With r2SCAN-D4/SMD//B3LYP-D4, we obtain for the aqueous cleavage of the Si-O bond of Si(OSiH3)2(CH3)-OSiH3 (a cluster model of a low-k organosilicate) by water (helped by H2PO4⁻) (3 additional explicit H₂O, etchant at 1 mol L⁻¹, associative reaction path) (remark: this method missed its lab check) a Gibbs free energy of the reactant complex relative to the separated reactants at 25 °C of 26.9 kJ/mol, a Gibbs free energy change at 25 °C from the separated reactants to transition state 1 (Si-O bond-forming step) of 84.1 kJ/mol, a ΔG of the first intermediate (adduct) vs. separated reactants at 25 °C of 73.9 kJ/mol, a G_rel of intermediate 2 (adduct, 25 °C, reference: reactants at infinite separation) of 75.1 kJ/mol, a G_rel of the 3rd TS (Si–O bond scission with H transfer, T = 25 °C, zero at isolated reactants) of 77.4 kJ/mol and a ΔGPC relative to isolated reactants (T = 25 °C) of 22.0 kJ/mol. With B2GP-PLYP-D3(BJ)//ωB97X-D3(BJ), we obtain for the gas-phase dissociative electron attachment e⁻ + AlMe2(NSi2H6) → AlMe2 + NSi2H6⁻ (remark: not checked against measurements) a minimum energy thermochemically required for the reaction at 0 K of 2.08 eV. With optB88-vdW//rev-vdW-DF2, we obtain for the reaction Ir(Me-amd)(CO)2(g) + 1/2 H2O2(g) → Ir(s) + CH3NC(CH3)NCH2(g) + 2 CO(g) + H2O(g) (Me-amd: N,N'-dimethylacetamidinate) (remark: this method missed its lab check, putting depositions too far uphill) an electronic energy of reaction of 0.85 eV, a ΔG_rxn (200 °C, each gas at 1 bar) of -1.03 eV, a ΔG_rxn (300 °C, each gas at 1 bar) of -1.38 eV and a ΔG_rxn (400 °C, each gas at 1 bar) of -1.72 eV. Calculations on gaseous Ru(CO)(PF3) (name: carbonyl(trifluorophosphine)ruthenium) with ωB97M-V//ωB97X-D3(BJ) (remark: a ground state's spin is unsure) yield an Eel(S = 1) − Eel(S = 0) of 0.11 eV. Calculations on Ga on Al's site in Al3Sc [Pm-3m] with LAK + defect scattering theory (remark: not checked against measurements) yield a residual resistivity increase per at.% of defects, dilute limit of 0.221 μΩ cm per at.%. With r2SCAN+rVV10, we obtain for the reaction C3H9Si* + H2 → C3H10Si + H* at a full inhibitor layer of (dimethylamino)trimethylsilane (bound by SiMe3(NMe2) + H* → SiC3H9* + C2H7N; 2.0 per nm²) on β-Si3N4(0001) with 6.0 OH and 6.0 NH per nm² (1.50 nm² cell) (remark: the slab has a lower form) an atoms-in-molecules (AIM) charge of the reacting O atom at the transition state of -1.56 e and an atoms-in-molecules (AIM) charge of the reacting Si atom at the transition state of 2.96 e. Calculations on a Cl atom (bonded to 3 W of the surface; one of 2 alike) of reacted AlCl3 (split into AlCl (on W) and 2 × Cl (on W)) on bare W(110) (coverage 0.88 per nm²) with r2SCAN on r2SCAN+rVV10 geometries (remark: other products may be lower) yield a Bader atomic charge q(Cl) in the electronic ground state of -0.62 e, an atoms-in-molecules (AIM) charge on Cl with the core vacancy present and its charge counted of -0.12 e, a screening electrons gained by the adsorbate with the core hole (Bader count, which overstates charge transfer) of 0.53 and a range (max − min) of Cl 2p3/2 shifts over like atoms in the initial-state approximation of 0.07 eV. Calculations on the addition reaction MoOF₄ + CH₃OH → Mo(CH₃O)(OH)F₄ in the gas phase with ωB97X-D3(BJ) yield a separation in the product of the hydrogen and oxygen atoms whose bond was cleaved of 4.14 angstrom, a Mayer bond order of the broken H-O bond in the product of 0.00, a Mo–O internuclear separation for the product's new bond of 1.80 angstrom, a Mo–O Mayer bond order in the product (new bond) of 1.16, a H–O internuclear separation for the product's new bond of 0.97 angstrom and a H–O Mayer bond order in the product (new bond) of 0.94. Calculations on a surface O atom (bonded to H and Si, and to In of the adsorbate; donating an H bond to O; 0.1 Å below the adsorbate-free surface's top heavy atom) beside the adsorbed product of the step O-H* + InMe3 → O-InMe2* + CH4 on α-cristobalite SiO2(101) with 4.9 single silanols per nm² (coverage 0.61 per nm²) with HSE06 ΔSCF on r2SCAN+rVV10 geometries (remark: its lab check passed, but had no case like this; the product may have lower forms) yield an O 1s BE (vs. E_vac of the adsorbate-free surface, one-point calibration to experiment) of 539.08 eV and an O 1s chemical shift referenced to the substrate's own O 1s line of 1.12 eV. In the lab, LaPtSn (P-62m) shows a = 7.626, c = 4.186 Å (Guinier X-ray powder diffraction). With r2SCAN meta-GGA, we obtain for hexagonal LaPtSn [P6̄2m, #189] an a-axis length of 7.692 angstrom and a unit cell dimension c of 4.203 angstrom. With r2SCAN+rVV10, we obtain for the etch step (*Si)GeH2Cl → *SiH + GeHCl(g) (GeHCl leaving) on H-terminated Si(111) (one H per surface Si atom) (1.15 nm² slab model) a newly formed Si–H bond distance in the product state of 1.50 angstrom. Calculations on Al(EtCp)I adsorbed on Al/Co-terminated CoAl(110) with rev-vdW-DF2 (remark: this method missed its lab check) yield a formation energy taking Al(s), CH₄(g), HI(g) and H₂(g) as the reference states of 2.91 eV.